Bi<sub>2</sub>Te<sub>2</sub>O<sub>7</sub> [C2/m] by DFT-PBEsol → softest optical mode frequency at q = 0 (negative if unstable) -72.67 cm^-1, mean high-frequency relative permittivity 5.467, polarization-averaged long-wavelength refractive index 2.338
MnCuZn<sub>6</sub> [P4/mmm], -2% biaxial strain parallel to (001) by r²SCAN+rVV10 → density of states within about 0.2 eV of the Fermi energy 0.292 states/eV per atom, spin polarization near the Fermi level -29.10 %, maximum site-projected spin moment 3.639 Bohr magnetons, E(ε) − E(0) 0.303 meV atom⁻¹, half-trace of the in-plane stress tensor (compression negative) 0.361 GPa
SrTiSi<sub>2</sub>O<sub>7</sub> [Cmcm] by DFT-HSE06 → volume 12.5 A^3/atom
WNi<sub>4</sub> [I4/m] by AM05 → volume 11.2 A^3/atom [experimental value: volume 11.67 Å³/atom (diffraction)]
ordered Ga<sub>0.8</sub>Al<sub>0.2</sub>P<sub>0.6</sub>As<sub>0.4</sub> [R3m], -3% biaxial strain parallel to (10-10) by DFT-r2SCAN → unit-cell edge length c 46.56 angstrom, ρ<sub>calc</sub> 4.470 g/cm3, mean nearest-neighbour distance 2.338 angstrom, minimum first-shell distance around Ga 2.312 angstrom, maximum distance from Ga to its first-shell neighbors 2.408 angstrom, perpendicular strain ε<sub>⊥</sub> along the (10-10) normal 1.835 %
LaAgNiZn [R3m] by DFT-HSE06 → density of states within about 0.2 eV of the Fermi energy 0.514 states/eV per atom, ⟨v<sub>F</sub>⟩ 5.307 10⁵ m/s
Pt<sub>5</sub>Au [P4/mmm] by r²SCAN+SOC → density of states within about 0.2 eV of the Fermi energy 1.228 states/eV per atom
CdB<sub>2</sub>SiO<sub>6</sub> [R-3] by MACE-MPA-0 (machine-learned potential) (remark: without LO-TO splitting) → ω<sub>max</sub>(Γ) 1202 cm^-1
ordered Cu<sub>2</sub>FeSi<sub>0.5</sub>Ge<sub>0.5</sub>S<sub>4</sub> [Pm] by HISS → computed energy gap 2.60 eV
CsCl-type IrAl, +2.25% (110) biaxial strain, out-of-plane dimension fixed by DFT-r2SCAN → mean nearest-neighbour distance 2.612 angstrom, minimum first-shell distance around Al 2.612 angstrom, maximum distance from Al to its first-shell neighbors 2.650 angstrom
ordered HgAs<sub>0.25</sub>P<sub>1.75</sub> [P1] by DFT-r2SCAN → mean high-frequency relative permittivity 12.00, polarization-averaged long-wavelength refractive index 3.464
MgZrRh [P4/nmm] by DFT-PBEsol → single-crystal elastic constant C33 98.63 GPa, single-crystal elastic constant C44 67.64 GPa, orientationally averaged unscreened plasma frequency 3.588 eV, bare in-plane plasma frequency ω<sub>p</sub>,ab 3.986 eV, free-carrier plasma energy in the c direction 2.617 eV, (ρλ)_avg over directions 16.52 10⁻¹⁶ Ω m²
Pt2CuAl [P4/mmm] by MACE-MPA-0 (machine-learned potential) → E<sub>form</sub> -0.71 eV atom⁻¹
Cd<sub>6</sub>HfO<sub>8</sub> [Fm-3m] by MACE-MPA-0 (machine-learned potential) → K<sub>0</sub> 111 GPa
CsRb2KH4 [P4/mmm], -4.5% biaxial strain in the (001) plane, other dimensions held by DFT-HSE06 (remark: without LO-TO splitting) → ω<sub>max</sub>(Γ) 741 cm^-1
rock-salt LaO [Fm-3m], +1.5% biaxial strain parallel to (001) by CHGNet 0.3.0 (machine-learned potential) → E(ε) − E(0) 3.450 meV atom⁻¹, half-trace of the in-plane stress tensor (compression negative) 2.396 GPa
SrLaPS [R3m] by r²SCAN+SOC → effective mass of electrons 0.39 m_0
Ge<sub>2</sub>TeSe<sub>4</sub>S<sub>2</sub> [C2], -3% [010] uniaxial strain by r²SCAN+rVV10 (remark: without LO-TO splitting) → ω<sub>max</sub>(Γ) 326 cm^-1
MgLaScCd [F-43m] by DFT-PBEsol → volume 25.6 A^3/atom
Mg<sub>6</sub>CdO<sub>7</sub> [Immm] by DFT-r2SCAN (remark: without LO-TO splitting) → ω<sub>max</sub>(Γ) 675 cm^-1
Cu<sub>2</sub>In [Cmcm], at 4 GPa by HISS → softest optical mode frequency at q = 0 (negative if unstable) 22.71 cm^-1
β-V2O5 [P21/m], +2.4% biaxial strain in the (001) plane by r²SCAN+D3(BJ) → perpendicular strain ε<sub>⊥</sub> along the (001) normal -2.549 %
CaGeSe2 [R-3m] by DFT-r2SCAN → mean high-frequency relative permittivity 9.456, polarization-averaged long-wavelength refractive index 3.075
ordered Si<sub>0.5</sub>Ge<sub>0.5</sub> [Amm2], shear strain of +4.5% between the [100] and [001] directions by GFN1-xTB (tight binding) (remark: doubtful: the gap is so narrow that the bands may be crossed or inverted) → computed E<sub>g</sub>^dir 0.314 eV
Ba<sub>2</sub>CdIn [Fm-3m], in the unit cell of Ba<sub>2</sub>ZnIn by r²SCAN+D4 → density of states within about 0.2 eV of the Fermi energy 0.749 states/eV per atom, ⟨v<sub>F</sub>⟩ 4.831 10⁵ m/s
BNbO4 [I-4] by LDA+U → volume 18.1 A^3/atom [experimental value: BNbO4 (I41/amd): volume 8.81 Å³/atom (diffraction)]
Sc<sub>2</sub>ZrN [Immm] by DFT-PBEsol → E<sub>form</sub> -0.99 eV atom⁻¹
Al5BiAs2Se3 [Pmm2] by r²SCAN+D3(BJ) → volume 25.3 A^3/atom
L12 TiCo<sub>3</sub>, +1.5% (001) biaxial strain, out-of-plane dimension fixed by MACE-MPA-0 (machine-learned potential) (remark: without LO-TO splitting) → ω<sub>max</sub>(Γ) 266 cm^-1
ordered ZrAl<sub>0.5</sub>In<sub>0.5</sub> [I4/mmm], in the unit cell of Zr<sub>2</sub>ZnIn by DFT-r2SCAN → density of states within about 0.2 eV of the Fermi energy 0.626 states/eV per atom, ⟨v<sub>F</sub>⟩ 4.836 10⁵ m/s, orientationally averaged unscreened plasma frequency 4.785 eV, bare in-plane plasma frequency ω<sub>p</sub>,ab 5.271 eV, free-carrier plasma energy in the c direction 3.623 eV, (ρλ)_avg over directions 11.63 10⁻¹⁶ Ω m²
Zr<sub>2</sub>AgAl [P4/mmm], +1% [110] uniaxial strain by DFT-HSE06 (remark: doubtful: the average over energy may be far from the value at the Fermi level itself, and can even change the other way) → density of states within about 0.2 eV of the Fermi energy 0.613 states/eV per atom
NaAlS2 [C2], on the lattice of NaAlSe2 by DFT-PBEsol → low-frequency dielectric constant 5.0